Simulation summary

With PET-MAD-S 1.6 (machine-learned potential), we obtain for GeLi₂Te₄Zn in I-42m a cell volume per atom of 29.4 Å^3/atom.
With DFT-PBEsol, we obtain for CdSnO3 in Pnma a cell volume per atom of 12.1 Å^3/atom.
With r2SCAN+SOC, we obtain for CuIn in P6₃/mmc (at 20 GPa) a cell volume per atom of 15.8 Å^3/atom.
With TM, we obtain for L12 Ir₃Sc in Pm-3m a cell volume per atom of 14.9 Å^3/atom.
Calculations on NbSb in P2₁3 with DFT-r2SCAN yield a cell volume per atom of 20.1 Å^3/atom.
With HSEsol, we obtain for BiCoTe in Pmn2₁ a cell volume per atom of 21.2 Å^3/atom.
Calculations on P₄Ru in C222₁ with SevenNet-0 (machine-learned potential) yield a cell volume per atom of 15.6 Å^3/atom. In experiments on P4Ru (P-1), the volume is 15.44 Å³/atom (diffraction).
Calculations on Li₃Zn in Pm-3m with DFT-PBEsol yield a cell volume per atom of 16.1 Å^3/atom.
With PET-MAD-S 1.6 (machine-learned potential), we obtain for AuZn₄Zr in P6/mmm a cell volume per atom of 15.8 Å^3/atom.
Calculations on Sb2Se2Te in R-3m (-2% uniaxial strain along [0001]) with PET-OMat-S+D3(BJ) (machine-learned potential) yield a cell volume per atom of 27.9 Å^3/atom. In experiments on unstrained Sb2Se2Te (R3m), the volume is 28.79 Å³/atom (diffraction).
With HSE12s, we obtain for AgCd₄LaMg in P4/mmm a cell volume per atom of 25.8 Å^3/atom.
Calculations on Al₃CoRe₂ in P4/mmm with DFT-PBEsol yield a cell volume per atom of 13.1 Å^3/atom.
Calculations on Cs₂H₆Si in Fm-3m with DFT-PBEsol yield a cell volume per atom of 16.1 Å^3/atom.
With DFT-PBEsol, we obtain for LuNbS4 in I41/a a cell volume per atom of 21.2 Å^3/atom.
Calculations on Hf₃Pd in P4/mmm with DFT-r2SCAN yield a cell volume per atom of 19.9 Å^3/atom.
With DFT-HSE06, we obtain for LaYBi2 in R-3m (+0.5% biaxial strain in the (10-10) plane) a cell volume per atom of 34.1 Å^3/atom.
Calculations on GeMo₂ in I4/mmm with DFT-r2SCAN yield a cell volume per atom of 15.1 Å^3/atom.
With DFT-PBEsol, we obtain for MgO₄Se in I-4 a cell volume per atom of 18.8 Å^3/atom.
Calculations on ordered In₁.₅Al₀.₅Se₃ in R3 ((0001) biaxial strain, ε = +1.5%) with SevenNet-0 (machine-learned potential) yield a cell volume per atom of 25.6 Å^3/atom.
Calculations on IrPtTi₄ in P4/mmm with DFT-PBEsol yield a cell volume per atom of 15.2 Å^3/atom.
With DFT-r2SCAN, we obtain for ordered In₀.₅Ga₀.₅Sb₀.₇₅As₀.₂₅ in P3m1 ((0001) biaxial strain, ε = -3%) a cell volume per atom of 29.1 Å^3/atom.
Calculations on BaMg₂Sb₂ in I4/mmm with PET-OMAD-S (machine-learned potential) yield a cell volume per atom of 29.8 Å^3/atom. In experiments on BaMg2Sb2 (P-3m1), the volume is 31.92 Å³/atom (diffraction).
Calculations on Sn7Si3 in R3m with DFT (LDA) yield a cell volume per atom of 28.6 Å^3/atom.
With WC, we obtain for AsO₄Sb in I4₁/a a cell volume per atom of 12.3 Å^3/atom. As measured, AsO4Sb (P21/m) has a volume of 14.65 Å³/atom (diffraction).